DFT results

Cr8InGa in P4/m, superlattice with a 1 + 1 repeat; LDA (remark: not the ground state; doubtful); volume: 11.9 Å³ per atom
Ga2BiSb in P-4m2, 2 + 2 superlattice; PET-OMAD-S (machine-learned potential); volume: 30.0 Å³ per atom
PdAg2Au2 in Pmmn, 2 + 2 superlattice; r²SCAN; volume: 16.8 Å³ per atom
AgAuIn4 in P-3m1, superlattice with a 2 + 2 repeat; PBEsol; volume: 22.2 Å³ per atom
KNaYb2Se4 in P-6m2, superlattice with a 1 + 1 repeat; HSE06; volume: 26.6 Å³ per atom
Mg2LiY in P4/mmm, superlattice with a 2 + 2 repeat; PBEsol; volume: 23.8 Å³ per atom
Cd2SeS in P3m1, superlattice with a 1 + 1 repeat; PBEsol; volume: 26.5 Å³ per atom
wolframite-type indium vanadate in P2/c; PBEsol; volume: 11.0 Å³ per atom [experiment: InVO4 (Cmcm): volume = 13.53 Å³/atom (diffraction)]
tetragonal YNbO4 in I41/a; SevenNet-0 (machine-learned potential); volume: 12.8 Å³ per atom [experiment: YNbO4 (C2/c): volume = 12.36 Å³/atom (diffraction)]
PdPtAuZn in P4/mmm, 2 + 2 superlattice; r²SCAN; volume: 15.3 Å³ per atom
TaVIr2 in P4/mmm, superlattice with a 2 + 2 repeat; PBEsol; volume: 14.5 Å³ per atom
ScCoBC in Pmm2, superlattice with a 1 + 1 repeat; MACE-MPA-0 (machine-learned potential); volume: 11.0 Å³ per atom
CsKBa2Sb2 in P-3m1, superlattice with a 1 + 1 repeat; vdW-DF-C09; volume: 38.7 Å³ per atom
GeIBr in P3m1, superlattice with a 3 + 3 repeat; rev-vdW-DF2; volume: 32.6 Å³ per atom
Hf2Sn in I4/mmm; r²SCAN; volume: 21.7 Å³ per atom
Rh2PtTi2Al2 in P21/m, superlattice with a 2 + 2 repeat; PET-OMat-S (machine-learned potential); volume: 15.8 Å³ per atom
TaNi2Al in Fm-3m; r²SCAN; volume: 13.1 Å³ per atom
CeSnO4 in P4/nmm, superlattice with a 2 + 2 repeat; optB88-vdW+U; volume: 12.7 Å³ per atom
rock-salt MgSe in Fm-3m; PBEsol; volume: 20.2 Å³ per atom
RbAlP in C2/m; PET-OMat-S+D3(BJ) (machine-learned potential); volume: 25.1 Å³ per atom
CsAuS2 in P4/mbm; PBEsol; volume: 28.4 Å³ per atom
SrCuSi2 in Cmcm; r²SCAN+D4; volume: 18.9 Å³ per atom
BaSrMgZnN in Pmmm, superlattice with a 3 + 3 repeat; HSE12; volume: 26.0 Å³ per atom
WC-type zirconium monotelluride; r²SCAN-L; volume: 24.3 Å³ per atom [experiment: volume = 23.63 Å³/atom (diffraction)]